{"formula": "B2 HfCo", "sg": "No. 221", "observed": "formation enthalpy -95 kJ/mol (experimental value quoted from Guo and Kleppa)", "xc": "RPBE", "remark": "doubtful: it includes the strain energy of another functional's geometry", "formation energy [eV per atom]": -0.36}
{"formula": "Cu₂LiRbTe₂", "sg": "No. 164", "xc": "PET-OMAD-S (machine-learned potential)", "formation energy [eV per atom]": -0.54}
{"formula": "Pb₃BiCs₂", "sg": "No. 166", "xc": "PBE", "remark": "doubtful: it includes the strain energy of another functional's geometry", "formation energy [eV per atom]": -0.20}
{"formula": "TiSiP2I2", "sg": "Pm", "xc": "r2SCAN", "remark": "doubtful: it includes the strain energy of another functional's geometry", "formation energy [eV per atom]": -0.41}
{"formula": "HfTa₂C₃", "sg": "No. 139", "xc": "AM05", "remark": "doubtful: it includes the strain energy of another functional's geometry", "formation energy [eV per atom]": -0.82}
{"formula": "Si3C2Ge", "sg": "P3m1", "xc": "r2SCAN", "formation energy [eV per atom]": 0.18}
{"formula": "Al₂GaScN₄", "sg": "No. 156", "xc": "PET-MAD-S 1.6 (machine-learned potential)", "formation energy [eV per atom]": -1.41}
{"formula": "W₃NbS₈", "sg": "No. 25", "xc": "r2SCAN+rVV10", "formation energy [eV per atom]": -1.05}
{"formula": "AgLaO₂", "sg": "No. 187", "xc": "SevenNet-0 (machine-learned potential)", "formation energy [eV per atom]": -2.02}
{"formula": "SbFeO₃", "sg": "No. 161", "case": "FM spin arrangement", "xc": "r2SCAN", "remark": "doubtful: it includes the strain energy of another functional's geometry", "formation energy [eV per atom]": -1.28}
{"formula": "Nb₃TaO₈", "sg": "No. 10", "xc": "PBEsol", "formation energy [eV per atom]": -2.64}
{"formula": "ReVS₂Te₂", "sg": "No. 187", "xc": "r2SCAN+D3(BJ)", "formation energy [eV per atom]": -0.34}